Calculated properties

Bi2MnSe4 [C2/m]; r2SCAN+rVV10; electron DOS mass 0.56 m₀; m*_DOS,h 0.76 m₀; closest approach in energy of the next band to the lowest conduction band in the vicinity of the CBM 0.09 eV; effective electron mass mn* in the direction of lowest mass 0.17 m₀; m*e along the heaviest axis 0.93 m₀; splitting between the spin-up and spin-down conduction band minima 0.00 eV
Zr2ZnAl3 [R-3m], (11-20) surface; r2SCAN meta-GGA; surface energy 1.90 J/m²
rhombohedral HgCdTeSe [R3m, #160]; r2SCAN+rVV10; shear modulus of elasticity 13 GPa; Young's modulus (Y) 37 GPa
cubic perovskite BaOsO3; r2SCAN meta-GGA; formation enthalpy -1.90 eV per atom
Ti4As2O11 [C2/c]; a search for surface states (r2SCAN); calculated intrusion of empty surface bands into the bulk gap 0.00 eV; calculated in-gap extent of occupied surface states above the bulk VBM 0.45 eV; calculated energy range of the band gap covered by surface states 0.46 eV
monoclinic Ag2HgGeTe2Se2 [C2, #5]; HSE06+D3; calculated smallest direct gap 0.64 eV; bandgap calculated with spin–orbit coupling (SOC) 0.48 eV; ρ_calc 6.79 g cm⁻³; energy relative to the most stable decomposition products 44 meV/atom
monoclinic Ag32Sn7ReSe32 [Cm, #8]; r2SCAN+rVV10 (remark: the magnetic order is undecided); maximum local magnetic moment 0.66 μB; spontaneous magnetization 0.01 T; unsigned degree of spin polarisation at EF 56 %; energy of the lowest non-ferromagnetic order relative to the ferromagnetic state -1 meV per magnetic atom
olivine-type cadmium orthogermanate; HSE06 hybrid DFT; cell volume per atom 13.8 Å³/atom [experiment: volume = 13.54 Å³/atom (diffraction)]
hexagonal Ba4Nb2O9 [P63/m, #176]; r2SCAN meta-GGA; ρ_calc 5.49 g cm⁻³; energy relative to the most stable decomposition products -5 meV/atom; atomisation energy per atom 6.25 eV per atom
monoclinic Bi4TeS5 [C2/m, #12]; G0W0@r2SCAN; calculated G₀W₀ gap 1.06 eV
trigonal Mg3BiSb [P3m1, #156]; r2SCAN+rVV10; ρ_calc 5.02 g cm⁻³; energy relative to the most stable decomposition products 6 meV/atom; atomisation energy per atom 2.55 eV per atom
Ag8Mg16InGa7Te32 [I-42m]; HSEsol; calculated energy band gap 2.10 eV
hexagonal BaGa(BO3)F2 [P63/m, #176]; r2SCAN meta-GGA; shear modulus of elasticity 43 GPa; Young's modulus (Y) 108 GPa
β-strontium cyanamide; r2SCAN meta-GGA; energy of the self-trapped hole level above the valence band maximum 1.14 eV; self-trapping energy for holes 0.33 eV
rhombohedral calcium zirconium borate [R-3, #148]; r2SCAN+rVV10; incompressibility 127 GPa
Ag7CuB24O40 [P1]; r2SCANh; cell volume per atom 9.2 Å³/atom
Nb2OF8 [P2/c]; HSE06 hybrid DFT; calculated smallest direct gap 6.42 eV; bandgap calculated with spin–orbit coupling (SOC) 6.37 eV
tetragonal Cd2TeSe [I-42d, #122]; r2SCAN+rVV10; formation enthalpy -0.61 eV per atom
monoclinic Mg2Pb2As3P [C2, #5]; r2SCAN meta-GGA; ion-clamped dielectric constant (r²SCAN) 13.53
Pd4Ge [P-1], (011) surface; r2SCAN meta-GGA; surface energy 1.36 J/m²
tetragonal InClF2 [P42/mnm, #136]; r2SCAN+rVV10; incompressibility 45 GPa
MgNiIn [Fddd], (101) surface, no spin; r2SCAN meta-GGA; work function Φ 4.08 eV
tetragonal AgCu2SbTe4 [I-42m, #121], (105) slab; r2SCAN+rVV10 (remark: perhaps lowered by a distortion); surface energy 0.46 J/m²
NaErP2S6 [P-1]; r2SCAN meta-GGA; incompressibility 30 GPa